Computed values

crystal; symmetry; system; theory; remark; result; experimental value
Cd2 Ge1 Si1 Sr2; P4mm; -; r²SCAN; -; "electronic density of states near the Fermi level (within about 0.2 eV) 0.182 states/eV per atom; intraband plasma energy for polarisation parallel to the c axis 0.441 eV"; -
MnCo3; R-3m; on the lattice of RuCo3; GGA-PBEsol; doubtful; "electronic density of states near the Fermi level (within about 0.2 eV) 1.605 states/eV per atom; mean Fermi velocity ⟨vF⟩ 2.672 10⁵ m/s; spin polarization near the Fermi level -31.71 %; highest spin moment of any atom 1.655 μ_B"; unstrained Co0.75Mn0.25 (alloy, Fm-3m): ordered moment 0.6 μB (for Co, average moment)
Ca1 Cu2 Si2 Sr1; P4mm; -; GGA-PBEsol; -; "electronic density of states near the Fermi level (within about 0.2 eV) 0.482 states/eV per atom; polycrystalline shear modulus in the Voigt-Reuss-Hill approximation 34.08 GPa; polycrystalline Young's modulus (Hill) 84.96 GPa; C11 134.5 GPa; C12 20.61 GPa; C13 40.76 GPa"; -
Au1 O4 Sr2; I4/mmm; -; r²SCAN+rVV10; -; electronic density of states near the Fermi level (within about 0.2 eV) 0.073 states/eV per atom; -
Al1 Ga2 In1 N2 Sb2; Pm; -; r²SCAN+SOC; -; electronic density of states near the Fermi level (within about 0.2 eV) 0.275 states/eV per atom; -
CaYPt2; P4/mmm; -1.5% uniaxial strain along [001]; MS0; -; "electronic density of states near the Fermi level (within about 0.2 eV) 0.409 states/eV per atom; mean Fermi velocity ⟨vF⟩ 7.340 10⁵ m/s; E(ε) − E(0) 1.150 meV/atom; axial stress under uniaxial loading (tensile positive) -1.367 GPa"; -
Mo2 W1; P4/mmm; -; MS2; -; electronic density of states near the Fermi level (within about 0.2 eV) 0.506 states/eV per atom; -
Ti2TaIn; P4/mmm; -; LDA; -; "electronic density of states near the Fermi level (within about 0.2 eV) 0.992 states/eV per atom; mean Fermi velocity ⟨vF⟩ 3.269 10⁵ m/s"; -
Al1 Mo1 Nb2; Ama2; on the lattice of W2MoAl; GGA-PBEsol; -; electronic density of states near the Fermi level (within about 0.2 eV) 1.074 states/eV per atom; -
As1 P2 Ta2 Zr1; Amm2; -; HSE; -; electronic density of states near the Fermi level (within about 0.2 eV) 0.528 states/eV per atom; -
I1 La2 Ni2; P-6m2; -; GGA-PBEsol; -; "electronic density of states near the Fermi level (within about 0.2 eV) 0.956 states/eV per atom; isotropically averaged Drude plasma energy 2.446 eV; in-plane Drude plasma frequency 2.779 eV; intraband plasma energy for polarisation parallel to the c axis 1.581 eV; direction-averaged resistivity scaling figure of merit (ρ0λ) 21.93 10⁻¹⁶ Ω m²; bulk resistivity × MFP, basal plane 17.17 10⁻¹⁶ Ω m²"; -
Ba1 Ge1 Zn1; P-6m2; -; LDA (VWN); -; "electronic density of states near the Fermi level (within about 0.2 eV) 0.519 states/eV per atom; mean Fermi velocity ⟨vF⟩ 2.070 10⁵ m/s"; -
Sc2CdSi2; P4/mbm; -; LDA (VWN); -; electronic density of states near the Fermi level (within about 0.2 eV) 0.373 states/eV per atom; -
Ge1 Mo2 N1; P6_3/mmc; -; HSE03+SOC; -; electronic density of states near the Fermi level (within about 0.2 eV) 0.870 states/eV per atom; -
Al1 Cd1 F6; R-3; -; HSE; -; electronic density of states near the Fermi level (within about 0.2 eV) 0.639 states/eV per atom; -
Au4 Pd1 Sn1; C2/m; +0.75% biaxial strain in the (010) plane; HSE; -; electronic density of states near the Fermi level (within about 0.2 eV) 0.259 states/eV per atom; -
Cu1 Hf1 Pt2; I4/mmm; -; r²SCAN; -; "electronic density of states near the Fermi level (within about 0.2 eV) 0.345 states/eV per atom; mean Fermi velocity ⟨vF⟩ 6.146 10⁵ m/s; isotropically averaged Drude plasma energy 5.045 eV; in-plane Drude plasma frequency 4.170 eV; intraband plasma energy for polarisation parallel to the c axis 6.450 eV; direction-averaged resistivity scaling figure of merit (ρ0λ) 13.50 10⁻¹⁶ Ω m²"; -
Ag1 As2 Ba1 Zn1; I-4m2; on the lattice of BaCuZnAs2; r²SCAN; -; "electronic density of states near the Fermi level (within about 0.2 eV) 0.375 states/eV per atom; isotropically averaged Drude plasma energy 3.832 eV; in-plane Drude plasma frequency 3.789 eV; intraband plasma energy for polarisation parallel to the c axis 3.916 eV; direction-averaged resistivity scaling figure of merit (ρ0λ) 19.62 10⁻¹⁶ Ω m²; bulk resistivity × MFP, basal plane 19.46 10⁻¹⁶ Ω m²"; -
Al4 Fe1 Ni3; P4/mmm; -; HSE; -; electronic density of states near the Fermi level (within about 0.2 eV) 0.380 states/eV per atom; -
Hf1 N3 Sc2; P-3m1; -; r²SCAN+SOC; -; electronic density of states near the Fermi level (within about 0.2 eV) 0.173 states/eV per atom; -
Al3 Co1 Cu1 Ni1; P3m1; -0.8% biaxial strain in the (11-20) plane; LDA; -; electronic density of states near the Fermi level (within about 0.2 eV) 0.411 states/eV per atom; -
rocksalt zirconium(III) nitride; Fm-3m; +2.25% shear strain between [001] and [110]; WC; -; "electronic density of states near the Fermi level (within about 0.2 eV) 0.333 states/eV per atom; mean Fermi velocity ⟨vF⟩ 10.04 10⁵ m/s"; -
Hf3CO2; I4/mmm; -; HSE; -; electronic density of states near the Fermi level (within about 0.2 eV) 0.308 states/eV per atom; -
TiSTe; P3m1; -; PBEsol+SOC; -; electronic density of states near the Fermi level (within about 0.2 eV) 0.540 states/eV per atom; -
CsCl-type YZn; -; -; rev-vdW-DF2; -; "electronic density of states near the Fermi level (within about 0.2 eV) 1.147 states/eV per atom; mean Fermi velocity ⟨vF⟩ 2.950 10⁵ m/s; polycrystalline shear modulus in the Voigt-Reuss-Hill approximation 33.79 GPa; polycrystalline Young's modulus (Hill) 86.02 GPa; C11 93.96 GPa; C12 47.67 GPa"; C11 94 GPa, C12 46.5 GPa (single crystal, single-crystal measurement)
Ba2 In3 Mg1; Cm; at 2 GPa; r²SCAN; -; electronic density of states near the Fermi level (within about 0.2 eV) 0.488 states/eV per atom; -
Ru1 Si2 Ti2; Immm; -0.8% biaxial strain in the (001) plane; GGA-PBEsol; -; "electronic density of states near the Fermi level (within about 0.2 eV) 0.628 states/eV per atom; E(ε) − E(0) 2.661 meV/atom; average in-plane normal stress (+ tensile, − compressive) -3.826 GPa"; -
Pd3 Pt1; P-6m2; on the lattice of PtAu3; r²SCAN; -; "electronic density of states near the Fermi level (within about 0.2 eV) 2.368 states/eV per atom; mean Fermi velocity ⟨vF⟩ 2.271 10⁵ m/s; isotropically averaged Drude plasma energy 5.697 eV; in-plane Drude plasma frequency 6.216 eV; intraband plasma energy for polarisation parallel to the c axis 4.482 eV; direction-averaged resistivity scaling figure of merit (ρ0λ) 5.390 10⁻¹⁶ Ω m²"; -
Hf1 Pd5; Cmmm; -; LDA; -; electronic density of states near the Fermi level (within about 0.2 eV) 0.459 states/eV per atom; -
Pd5 Si1; R32; -; r²SCAN+SOC; -; electronic density of states near the Fermi level (within about 0.2 eV) 0.628 states/eV per atom; -
Cu3 Zn1; Fm-3m; -; rSCAN; -; "electronic density of states near the Fermi level (within about 0.2 eV) 0.278 states/eV per atom; mean Fermi velocity ⟨vF⟩ 12.25 10⁵ m/s"; -
Pd1 Rh2 Zn3; P4/mmm; -; r²SCAN+D3(BJ)-ATM; -; electronic density of states near the Fermi level (within about 0.2 eV) 0.362 states/eV per atom; -